First-principles data

r²SCAN + spin-orbit coupling gives V$_{6}$Cr$_{5}$Fe (Immm, orthorhombic) a Fe orbital moment for magnetization along the b axis of 0.037 μ_B and a Fe orbital magnetic moment (spin quantization axis along a) of 0.037 μ_B.
r²SCAN + spin-orbit coupling predicts that NiPd$_{2}$Pt$_{2}$ (I4/mmm, tetragonal) has a nickel orbital moment m$_{orb}$ for S ∥ c of 0.027 μ_B, a palladium orbital moment m$_{orb}$ for S ∥ c of 0.025 μ_B, a platinum orbital moment m$_{orb}$ for S ∥ c of 0.087 μ_B, a Ni orbital moment for magnetization along [110] of -0.009 μ_B, a Pd orbital moment for magnetization along [110] of 0.014 μ_B and a Pt orbital moment for magnetization along [110] of 0.123 μ_B.
r²SCAN predicts that Mg$_{2}$AuGa$_{3}$ (Pmm2, orthorhombic) has an EFG tensor eigenvalue V$_{zz}$ for Au of 27.6 ×10²¹ V/m², a η$_{Q}$(Au) of 0.16, a magnitude of the Au quadrupole coupling constant of 364 MHz and a highest pure quadrupole resonance frequency of gold of 183 MHz.
r²SCAN + spin-orbit coupling gives Rb$_{2}$MnSe$_{3}$ (Cmcm, orthorhombic) a Mn orbital moment for magnetization along the b axis of 0.012 μ_B.
HSE06 + spin-orbit coupling gives LiB$_{6}$C (Amm2, orthorhombic) an undoped electrical conductivity over relaxation time at 900 K of 8.3e-06 ×10¹⁸ per Ω m s.
r²SCAN gives Zr$_{3}$OsCu (Cmcm, orthorhombic) an EFG tensor eigenvalue V$_{zz}$ for Os of -5.47 ×10²¹ V/m², a η$_{Q}$(Os) of 0.70, a magnitude of the Os quadrupole coupling constant of 114 MHz and a highest pure quadrupole resonance frequency of osmium of 61.4 MHz.
r²SCAN with HSE06 band edges gives K incorporated on the Ba sublattice ($\mathrm{K_{Ba}}$) in BaIn$_{2}$O$_{4}$ (P2$_{1}$/c, monoclinic) (site 4e at 0.08 0.24 0.44, in the growth that favours it most) a defect formation energy at mid-gap of 1.21 eV.
r²SCAN gives cubic lead manganite a Weiss temperature of -20 K.
r²SCAN gives K$_{2}$HgPu$_{3}$O$_{12}$ (P$\bar{1}$, triclinic) a formation enthalpy of -2.19 eV per atom.
G₀W₀@r²SCAN, plus r²SCAN's shift by spin-orbit coupling gives monoclinic Cu2GeS3 (Cc) (on the r2SCAN structure) a theoretical VBM–CBM gap of 1.02 eV. Measurements on it find a band gap of 1.59 eV (exciton photoluminescence).
r²SCAN + spin-orbit coupling predicts that Y$_{3}$Ag$_{4}$MnS$_{8}$ (C2/m, monoclinic) has a Mn orbital magnetic moment (spin quantization axis along [1 0 0.86]) of -0.001 μ_B and a Mn orbital magnetic moment (spin quantization axis along [0.03 0 1]) of 0.004 μ_B.
r²SCAN + spin-orbit coupling predicts that Mo$_{2}$Mn$_{3}$Ni (P6$_{3}$/mmc, hexagonal) has a manganese orbital moment m$_{orb}$ for S ∥ c of 0.008 μ_B, a Mo orbital magnetic moment (spin quantization axis along [1 0.63 0]) of -0.002 μ_B and a Mn orbital magnetic moment (spin quantization axis along [1 0.63 0]) of 0.014 μ_B.
HSE gives AcRhSbO$_{6}$ (P$\bar{3}$1c, trigonal) a maximum absolute site-projected moment within O spheres of 0.11 μ_B.
r²SCAN predicts that SrIrGa$_{5}$ (P4/mmm, tetragonal) has an EFG tensor eigenvalue V$_{zz}$ for Ir of 2.32 ×10²¹ V/m², a η$_{Q}$(Ir) of 0.00, a magnitude of the Ir quadrupole coupling constant of 45.8 MHz and a highest pure quadrupole resonance frequency of iridium of 22.9 MHz.
r²SCAN + spin-orbit coupling predicts that Pb2PdBr6 (P21/c) (remark: The undoped crystal's own electrons and holes change the coefficient by 10 μV/K or more up to 10¹⁸ per cm³ at 900 K, and the second set's often at heavier doping and lower temperature too. Those values hang on the gap, and on giving electrons and holes the same relaxation time. r2SCAN usually makes a gap too narrow. HSE06 gives these bands a gap of 2.34 eV) has a Seebeck coefficient α at 900 K without doping of -25 μV/K.
PBE0 gives a P–Y defect pair ($\mathrm{P_{Ge}}$–$\mathrm{Y_{Ge}}$) in quartz-type germania (remark: the host may rearrange around P_Ge–Y_Ge(-2); at or just beyond a band edge in HSE06) a (2−/0) transition level above the valence band of 5.97 eV and a (2−/0) transition level below the conduction band of 0.33 eV.
r²SCAN shifted to the HSE06 gap + spin-orbit coupling predicts that YBiOS2 (P4/nmm) has an optical absorption edge at 10 μm⁻¹ (direct transitions only) of 1.34 eV and a direct optical absorption coefficient α at λ = 589 nm of 47 per μm.
r²SCAN gives SrNiN (P4$_{2}$/mmc, tetragonal) a formation enthalpy of -0.64 eV per atom.
r²SCAN gives VPdPt$_{2}$ (I4/mmm, tetragonal) a Weiss temperature of 82 K.
r²SCAN+rVV10 predicts that a Cu$_{3}$NbS$_{4}$ (110)/MgF$_{2}$ (100) stack has an ideal work of separation (W$_{sep}$) of 0.32 J/m2.
r²SCAN predicts that Ta2Co3Si (P63/mmc) has a universal anisotropy factor A$_{U}$ of 0.29.
r²SCAN gives the 193Ir Mössbauer spectrum of IrPt2Zn6 (C2/m) an electric quadrupole splitting at the iridium nucleus of 2.43 mm/s, an EFG tensor eigenvalue V$_{zz}$ for Ir of 15.6 ×10²¹ V/m² and a η$_{Q}$(Ir) of 0.26.
r²SCAN predicts that Cu$_{7}$Ag$_{2}$Au$_{2}$ (P$\bar{1}$, triclinic) has an EFG tensor eigenvalue V$_{zz}$ for Au of -11.1 ×10²¹ V/m², a η$_{Q}$(Au) of 0.67, a magnitude of the Au quadrupole coupling constant of 147 MHz and a highest pure quadrupole resonance frequency of gold of 79.0 MHz.
r²SCAN predicts that Zr$_{2}$AuP (R$\bar{3}$m, rhombohedral) has a magnitude of the Au quadrupole coupling constant of 362 MHz and a highest pure quadrupole resonance frequency of gold of 181 MHz.